Calculated properties

Task: estimate the DFT (r2SCAN) result for spinel MnO4V2 (remark: the magnetic order is undecided).
Answer: maximum local moment m_max 3.89 μB and saturation magnetic polarisation J_s 0.46 T
In the lab, MnO4V2 (Fd-3m) shows an ordered moment of 4.2 μB (for Mn, roughly, at 5 K, by neutron diffraction, on a powder) and a saturation moment per atom of 0.3 μB (spinel).

Task: estimate the r2SCAN+D4 result for O6Sc2Te (P321).
Answer: E_form -2.76 eV/atom